ordered Cd$_{0.25}$Zn$_{0.75}$S(11$\bar{2}$0) surface in R3m, #160, 9.6 Å thin film; HISS; theoretical minimum direct band gap 3.711 eV; vs experiment: Cd0.25Zn0.75S (alloy, P63mc): band gap = 3.2 eV (film, optical absorption)